Simulation summary

CsYZnSe3 (Cmcm) by vdW-DF2 → atomic volume 32.8 Å³ per atom; vs experiment: volume = 29.82 Å³/atom (153 K, diffraction)
Nd3Ga3Ge2O10S3 (P-62c) by HSE06 → atomic volume 15.4 Å³ per atom
diamond cubic Sn by LAK → atomic volume 38.2 Å³ per atom; vs experiment: volume = 34.19 Å³/atom (diffraction)
CaMg2Bi2 (P-3m1) by revPBE → atomic volume 31.6 Å³ per atom; vs experiment: volume = 29.76 Å³/atom (diffraction)
SnNb2O6 (C2/c) by r²SCAN → atomic volume 13.0 Å³ per atom; vs experiment: volume = 12.87 Å³/atom (diffraction)
YbAl2 (Fd-3m) by revPBE+D3 → atomic volume 19.2 Å³ per atom
β-SrCN2 (R-3m) by OFR2 → atomic volume 16.9 Å³ per atom; vs experiment: volume = 17.12 Å³/atom (293 K, diffraction)
AlB2-type VB2 (P6/mmm) by r²SCAN → atomic volume 7.8 Å³ per atom; vs experiment: volume = 7.93 Å³/atom (295 K, diffraction)